Simulation summary

Experiment gives Ba2BiNbO6 (double perovskite, R-3) a smallest direct gap of 3.24 eV (film, UV-vis transmission and reflection). We ran MS1 on Ba2BiNbO6 (R-3) (under biaxial strain of +1% in the (0001) plane) and found that its theoretical minimum direct band gap is 2.356 eV.
When FrAu2CuSe2 (C2/m) (+2% axial strain along [010] at fixed cross-section) is calculated with r2SCAN meta-GGA, the theoretical minimum direct band gap is 1.835 eV.
We ran DFT-LDA on Ba3CaTa2O9 (P-3m1) and found that its theoretical minimum direct band gap is 3.391 eV.
We ran DFT-LDA on Ag2CdO4 (I41/a) and found that its theoretical minimum direct band gap is 0.899 eV.
In the lab, unstrained AgInO2 (3-layer polytype, R-3m) shows a smallest direct gap of 3.0 eV (powder, diffuse reflectance). We ran HSE06 hybrid DFT on delafossite AgInO2 (R-3m) (-2% uniaxial strain along [11-20]) and found that its theoretical minimum direct band gap is 2.509 eV, its E(ε) − E(0) is 2.786 meV atom⁻¹ and its uniaxial stress (tension positive) is -3.047 GPa.
When Mg4GaNbO8 (F-43m) is calculated with TPSSh, the theoretical minimum direct band gap is 4.582 eV.
When RbLiHfF6 (P312) is calculated with evGW@r2SCAN, the theoretical minimum direct band gap is 12.60 eV.
When monoclinic HfMo2O8 (C2/c) (under biaxial strain of +1% in the (001) plane) is calculated with HSE06 hybrid DFT, the theoretical minimum direct band gap is 4.546 eV, the E(ε) − E(0) is 1.507 meV atom⁻¹ and the avg. in-plane stress (+ = tension) is 1.760 GPa.
When Al5N3As2 (Cm) is calculated with HSE06 hybrid DFT (remark: doubtful), the theoretical minimum direct band gap is 0.372 eV.
When MgV2O6 (C2/m) (under uniaxial strain of -3.6% in the [100] direction) is calculated with evGW0@r2SCAN (remark: doubtful: a label or description may not fit the structure that was computed), the theoretical minimum direct band gap is 5.499 eV.
We ran RS-DDH on Cu2CaSiS4 (I-42m) and found that its theoretical minimum direct band gap is 3.286 eV.
When Pb4CdS3Se2 (I4mm) (+0.75% biaxial strain in the (110) plane) is calculated with HSE06 hybrid DFT, the theoretical minimum direct band gap is 1.131 eV, the E(ε) − E(0) is 0.996 meV atom⁻¹ and the avg. in-plane stress (+ = tension) is 0.794 GPa.